DFT results

Crystal; Space group; System; observed; Functional; Remark; Volume [Å³/atom]
orthorhombic Ge3 Hf3 N8; Imm2; -; -; DFT-PBE; -; 12.2
tetragonal V6PtPd intermetallic; P4/mmm; -; -; MACE-MPA-0 (machine-learned potential); -; 13.8
BiS2; P63/mmc; -; -; r²SCAN+D3(BJ); -; 24.1
rhombohedral SrSc2NbO6 (strontium scandium niobium oxide); R32; at 3 GPa; -; PET-OMat-S (machine-learned potential); -; 12.9
hexagonal MoP; -; +1% biaxial strain in the (10-10) plane; unstrained MoP (P-6m2): volume = 14.35 Å³/atom (diffraction); vdW-DF-cx; -; 14.4
orthorhombic Ce1 N1 O4; Cmcm; +1.5% uniaxial strain along [100]; -; DFT-PBE; -; 17.2
hexagonal MoCrC2 (molybdenum chromium carbide); P6_3/mmc; +1% biaxial strain in the (0001) plane; -; DFT-PBEsol; -; 9.3
trigonal C2 Ge1 Si3; P3m1; -; -; rev-vdW-DF2; -; 13.9
tetragonal Mg2Cu3O5 (magnesium copper oxide); I-4m2; -; -; MACE-MPA-0 (machine-learned potential); -; 11.9
zinc-blende HgSe; F-43m; -; volume = 28.15 Å³/atom (diffraction); DFT-PBE; doubtful; 30.7
rhombohedral C1 Hf1 O1 Sr1; R3m; -; -; DFT-PBE; -; 15.2
monoclinic Al2 As3 In4 P3; Cm; -; -; DFT (LDA); -; 24.6